{"compound": "Bi₂O₂Se(101) surface", "space_group": "#139", "system": "thickness t = 11.1 Å", "method": "DFT (PBEsol)", "avg. NN distance r_NN [Å]": 2.349, "film thickness measured between the outermost atomic centers [Å]": 9.604, "shortest interatomic distance [Å]": 2.155}
{"compound": "MoS₂", "system": "P dopant on a S site in a sheet, 4.17% P-doped", "method": "DFT (PBEsol)", "total magnetization of the cell [μ_B]": 1, "largest atomic spin magnetic moment [μ_B]": 0.138}
{"compound": "GaLaO₃", "space_group": "#74", "system": "Ti dopant on a La site, 1 of 6 replaced", "method": "r2SCAN0", "remark": "doubtful", "calculated widest DOS gap near the Fermi level E_F [eV]": 4.317, "experiment": "undoped GaLaO3 (Pnma): band gap = 4.4 eV"}
{"compound": "Ir₇Sc₄Si₆", "space_group": "#229", "system": "Hf dopant on a Sc site, 1 of 8 replaced", "method": "rev-vdW-DF2", "DOS within ~0.4 eV of E_F [states/eV per atom]": 0.422}